Calculated properties

[r2SCAN meta-GGA] LiPt (P63/mmc): atomic volume = 13.6 Å³/atom; vs lab value: LiPt (P-6m2): volume 13.62 Å³/atom (diffraction)